First-principles data

Crystal, Space group, System, Functional, Remark, Result, experiment
Li2SSnTe3Zn, Cm, -, PBEsol, doubtful, hole conductivity effective mass (directional harmonic mean) 0.581 m0, -
GaSbSn, P-3m1, "uniaxial [1-100] strain of +3%, laterally clamped", r²SCAN, without LO-TO splitting, maximum zone-center phonon frequency (no LO-TO splitting) 239 cm-1, -
Hf3MoSi2, Cmmm, -, PBEsol, without LO-TO splitting, maximum zone-center phonon frequency (no LO-TO splitting) 335 cm-1, -
Fe3Hf8Ni, P422, -, PBEsol, -, lowest zone-centre optic mode frequency (negative when imaginary) 67.20 cm-1, -
stannic sulfide, I4/mcm, -, SCAN+rVV10, -, calculated bandgap energy 0.00 eV, "SnS2 (2H polytype, hexagonal layered, P-3m1): band gap = 2.25 eV (single crystal, 300 K, FTIR optical absorption)"
CdTe8Zn7, P3m1, -, PBEsol, -, lowest zone-centre optic mode frequency (negative when imaginary) 18.83 cm-1, -
germanium(II) telluride, Cmcm, -, r²SCAN+rVV10, -, cell volume per atom 30.9 Å^3/atom, GeTe (Fm-3m): volume = 27.16 Å³/atom (diffraction)
Au4ScZn3, P4/mmm, -, N12, -, cell volume per atom 16.5 Å^3/atom, -
germanium(IV) selenide, Pa-3, in the PbSe2 lattice, r²SCAN+rVV10, -, calculated direct band gap 0.632 eV, unstrained GeSe2 (P21/c): band gap = 2.5 eV (crystalline)
CaCu2Ga2Sc, P-3m1, -, SevenNet-0 (machine-learned potential), -, cell volume per atom 18.9 Å^3/atom, -
Rb2HgSiSe4, I-42m, -, BLYP, -, lowest zone-centre optic mode frequency (negative when imaginary) 36.99 cm-1, -
CdMg3S6Zn2, P3m1, -, PBEsol, -, bulk elastic modulus 63 GPa, -